Mg3Mn5O16B4 (space group P1) / DFT (r2SCAN) (remark: the magnetic order is undecided) / maximum atomic magnetic moment μ_max 3.97 μ_B / magnetic polarization J 0.21 T / min(E_non-FM) − EFM -40 meV per magnetic atom
Cr2Cs3Br9 (space group P63/mmc) / DFT (r2SCAN) / maximum atomic magnetic moment μ_max 2.80 μ_B / magnetic polarization J 0.00 T / min(E_non-FM) − EFM -1 meV per magnetic atom
Ir2Hg2O7 (space group Fd-3m) / DFT (r2SCAN) (remark: the magnetic order is undecided) / maximum atomic magnetic moment μ_max 0.23 μ_B / magnetic polarization J 0.10 T / absolute spin polarisation at the Fermi level 4 % / min(E_non-FM) − EFM 1 meV per magnetic atom
TiNdGe (space group P4/nmm) / DFT (r2SCAN) (remark: 4f moments left out; the magnetic order is undecided) / maximum atomic magnetic moment μ_max 0.79 μ_B / magnetic polarization J 0.28 T / absolute spin polarisation at the Fermi level 21 % / min(E_non-FM) − EFM 0.0 meV per magnetic atom; vs experiment: ordered moment 2.48 μB (for Nd, 2 K, neutron powder diffraction)
Al2GaFe5 (space group P4/mmm) / DFT (r2SCAN) / maximum atomic magnetic moment μ_max 2.75 μ_B / magnetic polarization J 0.88 T
Cr2Nb2C3 (space group C2/m) / DFT (r2SCAN) / maximum atomic magnetic moment μ_max 1.20 μ_B / magnetic polarization J 0.00 T / absolute spin polarisation at the Fermi level 0.00 % / min(E_non-FM) − EFM -45 meV per magnetic atom
VMnLiF6 (space group P42nm) / hybrid DFT (HSE06) (remark: the magnetic order is undecided) / maximum atomic magnetic moment μ_max 4.25 μ_B / magnetic polarization J 0.33 T / min(E_non-FM) − EFM -5 meV per magnetic atom
NiCo2 (space group Pnma) / DFT (r2SCAN) / maximum atomic magnetic moment μ_max 2.01 μ_B / magnetic polarization J 1.59 T / absolute spin polarisation at the Fermi level 68 % / min(E_non-FM) − EFM 162 meV per magnetic atom
K3Ta2O7 (space group I4/mmm) / DFT (r2SCAN) (remark: the magnetic order is undecided) / maximum atomic magnetic moment μ_max 0.39 μ_B / magnetic polarization J 0.07 T / absolute spin polarisation at the Fermi level 96 % / min(E_non-FM) − EFM 0.0 meV per magnetic atom
CuGd2RbS4 (space group Cmcm) / DFT (r2SCAN) / maximum atomic magnetic moment μ_max 6.95 μ_B / magnetic polarization J 0.00 T / min(E_non-FM) − EFM -4 meV per magnetic atom
MnSr2As2 (space group Ibam) / r2SCAN+rVV10 / maximum atomic magnetic moment μ_max 3.97 μ_B / magnetic polarization J 0.00 T / min(E_non-FM) − EFM -225 meV per magnetic atom
Co6Zr2C (space group Fm-3m) / DFT (r2SCAN) / maximum atomic magnetic moment μ_max 0.51 μ_B / magnetic polarization J 0.22 T / absolute spin polarisation at the Fermi level 80 % / min(E_non-FM) − EFM 7 meV per magnetic atom
MgCu3O4 (space group P42/m) / r2SCAN+U / maximum atomic magnetic moment μ_max 0.60 μ_B / magnetic polarization J 0.00 T / min(E_non-FM) − EFM -71 meV per magnetic atom
Fe7Si (space group Fm-3m) / DFT (r2SCAN) / maximum atomic magnetic moment μ_max 2.92 μ_B / magnetic polarization J 2.29 T / absolute spin polarisation at the Fermi level 29 % / min(E_non-FM) − EFM 119 meV per magnetic atom
Mn2Li2Si2O7 (space group Ama2) / r2SCAN+U+rVV10 / maximum atomic magnetic moment μ_max 4.28 μ_B / magnetic polarization J 0.00 T / min(E_non-FM) − EFM -3 meV per magnetic atom
Fe2ZnO4 (space group Imma) / r2SCAN+U / maximum atomic magnetic moment μ_max 3.96 μ_B / magnetic polarization J 0.00 T / min(E_non-FM) − EFM -200 meV per magnetic atom; vs experiment: Fe2ZnO4 (spinel, Fd-3m): ordered moment 4 μB (for Fe, extrapolated to 0 K), saturation magnetisation 0.319 T (film, nanostructure, sputtered, annealed 200 C in air, nanocrystalline, cation-disordered, field in plane)
GaCu2Y3 (space group Cmcm) / DFT (r2SCAN) (remark: the magnetic order is undecided) / maximum atomic magnetic moment μ_max 0.08 μ_B / magnetic polarization J 0.05 T / absolute spin polarisation at the Fermi level 2 %
Co4YPr (space group F-43m) / DFT (r2SCAN) (remark: 4f moments left out; the magnetic order is undecided) / maximum atomic magnetic moment μ_max 1.44 μ_B / magnetic polarization J 0.48 T / absolute spin polarisation at the Fermi level 83 % / min(E_non-FM) − EFM 2 meV per magnetic atom
Mn2PrO5 (space group Pbam) / r2SCAN+U (remark: 4f moments left out) / maximum atomic magnetic moment μ_max 3.28 μ_B / magnetic polarization J 0.00 T / min(E_non-FM) − EFM -3 meV per magnetic atom
MnNa2O3 (space group C2/m) / r2SCAN+rVV10 / maximum atomic magnetic moment μ_max 2.53 μ_B / magnetic polarization J 0.00 T / min(E_non-FM) − EFM -24 meV per magnetic atom
Li2MnV(PO4)2F2 (space group P-1) / r2SCAN+U / maximum atomic magnetic moment μ_max 3.39 μ_B / magnetic polarization J 0.00 T / min(E_non-FM) − EFM -3 meV per magnetic atom
In2Ti3 (space group R-3m) / DFT (r2SCAN) (remark: the magnetic order is undecided) / maximum atomic magnetic moment μ_max 1.05 μ_B / magnetic polarization J 0.00 T / absolute spin polarisation at the Fermi level 0.00 %
AlCoFe2 (space group Immm) / DFT (r2SCAN) / maximum atomic magnetic moment μ_max 2.70 μ_B / magnetic polarization J 1.58 T / absolute spin polarisation at the Fermi level 39 % / min(E_non-FM) − EFM 96 meV per magnetic atom
Mn2CoSn3 (space group Cmmm) / DFT (r2SCAN) / maximum atomic magnetic moment μ_max 3.46 μ_B / magnetic polarization J 0.81 T / absolute spin polarisation at the Fermi level 11 % / min(E_non-FM) − EFM 12 meV per magnetic atom